First-principles data

[PBE] SrClI in F-43m (remark: without LO-TO splitting): highest zone-center phonon = 117 cm-1
[GFN1-xTB (tight binding)] Ir11Ni in P-6m2, at 6 GPa (remark: without LO-TO splitting): highest zone-center phonon = 143 cm-1
[RPBE] intermetallic NaLiHg in P-6m2 (remark: without LO-TO splitting): highest zone-center phonon = 282 cm-1
[PBE+D3(BJ)] In3GaTeSe3 in P3m1, at 0.5 GPa (remark: without LO-TO splitting): highest zone-center phonon = 250 cm-1
[BLYP] YSc2N3 in I4/mmm (remark: without LO-TO splitting): highest zone-center phonon = 572 cm-1
[PBE] B1 AgCl, +1.6% biaxial strain in the (111) plane (remark: without LO-TO splitting): highest zone-center phonon = 92 cm-1 [measured: unstrained AgCl (Fm-3m): highest zone-centre phonon = 119 cm⁻¹ (25 K, far-infrared reflection)]
[r²SCAN+D3(BJ)] BiTeCl in P63mc, +1.5% uniaxial strain along [0001], other dimensions held (remark: without LO-TO splitting): highest zone-center phonon = 194 cm-1
[vdW-DF-C09] marcasite-type RuSb2 in Pnnm, +2.4% biaxial strain in the (001) plane, other dimensions held (remark: without LO-TO splitting): highest zone-center phonon = 223 cm-1